First-principles data

With HSE06, we obtain for B-vanadium(V) oxide (C2/c) a computed smallest direct band-gap energy Eg,dir of 2.83 eV. Experimentally, V2O5 (Pmmn) has a smallest direct gap of 2.3 eV (powder, diffuse reflectance).

With HSE06+D3, we obtain for GeI₂Y₂ (R3̄m) a computed smallest direct band-gap energy Eg,dir of 0.96 eV, a theoretical density of 5.42 g cm⁻³ and a decomposition energy ΔEd (compound minus competing phases) of -49 meV per atom.

Calculations on AgAuBaSe₂ (I4̄m2) with r2SCAN+rVV10 yield a computed smallest direct band-gap energy Eg,dir of 0.71 eV.

With HSE06, we obtain for BrIZr (P2₁/m) a computed smallest direct band-gap energy Eg,dir of 0.71 eV.